DFT results

When SrV2Ta2O9 (space group Cmc21) is calculated with r2SCAN, the net spin moment is 0.29 μ_B/atom.
We ran PBE on GeMnO4 (space group Cmmm) (+2% biaxial strain in the (001) plane, other dimensions held) and found that its net spin moment is 0.00 μ_B/atom.
Experiment gives unstrained Mn2CoGe (F-43m) a saturation moment per atom of 0.7475 μB (polycrystal, 5 K, SQUID). When inverse Heusler Mn2CoGe (space group F-43m) (+1% uniaxial strain along [001], other dimensions held) is calculated with LDA, the net spin moment is 0.75 μ_B/atom.
We ran PBE+U on Cu8GdGe2Ni (space group I41/amd) and found that its net spin moment is 0.61 μ_B/atom.
When PtSiV (space group F-43m) is calculated with SCAN, the net spin moment is 0.33 μ_B/atom.
When CoGe2Li2O6 (space group Fdd2) is calculated with r2SCAN, the net spin moment is 0.27 μ_B/atom.
We ran PBE on AgGdPb (space group P63/mmc) and found that its net spin moment is 2.44 μ_B/atom.
We ran PBE on BiCaCrSe6Sr (space group F-43m) and found that its net spin moment is 0.25 μ_B/atom.
When AuMn (space group C2/m) (-1.5% biaxial strain in the (100) plane) is calculated with PBE, the net spin moment is 0.00 μ_B/atom.
When CrSb2 (I4/mcm) is measured, the saturation moment per atom is 0.4 μB (saturation moment). When CuAl2-type chromium diantimonide (spins alternating (001) planes) is calculated with PBE, the net spin moment is 0.01 μ_B/atom.
We ran PBEsol on a 2D form of SSeV (on the lattice of TiSSe) and found that its net spin moment is 0.33 μ_B/atom.
We ran PBE on CeCs3F6 (space group Fm-3m) and found that its net spin moment is 0.10 μ_B/atom.
We ran r2SCAN on MgMnO4Zn (space group Imma) and found that its net spin moment is 0.00 μ_B/atom.
We ran vdW-DF-C09 on Fe2MnNi6Pd3 (space group Pmm2) (+1.6% biaxial strain in the (001) plane) and found that its net spin moment is 1.19 μ_B/atom.
When unstrained FeNi (alloy, Fm-3m) is measured, the saturation moment per atom is 1.64 μB (magnetic induction). We ran PBE on L10 FeNi (space group P4/mmm) (+0.5% uniaxial strain along [100]) and found that its net spin moment is 1.63 μ_B/atom.
We ran PBE on CuRh2 (space group I4/mcm) and found that its net spin moment is 0.59 μ_B/atom.